- trigonal W2S3Se (space group P3m1), +3% [11-20] uniaxial strain, lateral dimensions fixed: PBE CBM effective mass 0.42 m₀
- orthorhombic TaNbAsP (space group Imm2): LDA cell volume per atom 16 A^3/atom
- KYHf2S6 (space group Amm2): SCAN calculated direct gap Eg,dir 1.637 eV
- hexagonal Y3TiO6 (space group P-62m), +1% (0001) biaxial strain: HSE03 calculated E_gap 0.0 eV
- orthorhombic WTiO4 (space group Cmmm), at 8 GPa: PET-OMAD-S (machine-learned potential) cell volume per atom 10 A^3/atom
- AgNO3 (space group R3m): r2SCAN calculated E_gap 1.9 eV
- trigonal SrZn2As2 (space group P-3m1): PBE+D3(BJ) cell volume per atom 22 A^3/atom
- fluorite-type NiSi2: GFN1-xTB (tight binding) cell volume per atom 15 A^3/atom; vs observed: volume 13.17 Å³/atom (diffraction)
- cubic perovskite LaAlO3, [110] axis strained uniaxially by -1.5%: PBE theoretical density 6.473 g/cc, mean nearest-neighbour distance 2.049 Å, shortest La–X distance (X in the first shell) 2.654 Å, longest La–X distance (X = first-shell neighbor) 2.698 Å, mean transverse strain ε_trans 0.336 %; vs observed: unstrained LaAlO3 (perovskite, R-3c): density 6.532 g/cm³ (from unit-cell volume)
- tetragonal Li3Cl2F (space group I4/mmm): PBEsol CBM effective mass 0.55 m₀
- α′-CoFe: revPBE magnetic moment per atom 2.3 Bohr magnetons per atom; vs observed: saturation moment per atom 2.35 μB (CsCl type (B2), atomically ordered)
- monoclinic PbGe3 (space group Cm): MACE-MPA-0 (machine-learned potential) bulk modulus 49 GPa
- tetragonal Ba2HfZrO6 (space group P4/mmm): PBE+D3(BJ)-ATM bulk modulus 158 GPa
- WC-type HfN, at 5 GPa: r2SCAN (remark: doubtful: it includes the strain energy of another functional's geometry) relative enthalpy ΔH vs. the P63/mmc polymorph 398.4 meV per atom
- tetragonal Sr2TiMnO6 (space group P4/mmm), +1.6% (001) biaxial strain: PBE (remark: not the ground state) largest single-site spin moment (m_max) 2.666 μ_B, strain energy 5.543 meV per atom, average in-plane stress (tensile positive) 4.820 GPa
- rhombohedral Si2VMo2N5 (space group R3m), [0001] axis strained uniaxially by +0.75%: r2SCAN density of states within about 0.2 eV of the Fermi energy 0.394 states/eV per atom
- trigonal HgCd3S2Se2 (space group P3m1): HSE06@PBE calculated direct gap Eg,dir 1.089 eV
- monoclinic Ge4SSe2Te (space group Pm), under +3.38% shear between [100] and [010]: LDA (remark: doubtful) CBM effective mass 0.21 m₀
- TiO2 (space group P6222), +3% shear strain between [1-100] and [11-20]: GFN1-xTB (tight binding) strain energy 0.914 meV per atom, shearing stress (τ) 0.575 GPa
- orthorhombic AsTaO4 (space group Cmmm): GW (G₀W₀@PBE) calculated E_gap 1.9 eV
- NbSiC2 (space group P3m1): PBEsol unit-cell parameter a 3.196 Å, c-axis lattice parameter 10.94 Å, theoretical density 4.977 g/cc, mean nearest-neighbour distance 1.962 Å, shortest Nb–X distance (X in the first shell) 2.015 Å, longest Nb–X distance (X = first-shell neighbor) 2.169 Å
- monoclinic SnGe8Si (space group Cm), +1.5% (001) biaxial strain: PBEsol cell volume per atom 24 A^3/atom
- CaCu5-type YNi5, +3% (0001) biaxial strain: PBEsol density of states within about 0.2 eV of the Fermi energy 1.143 states/eV per atom, near-EF spin polarization -18.97 %, largest single-site spin moment (m_max) 0.296 μ_B, strain energy 20.77 meV per atom, average in-plane stress (tensile positive) 8.018 GPa
- rhombohedral LaBiAl2O6 (space group R32), at 7.5 GPa: PBEsol cell volume per atom 10 A^3/atom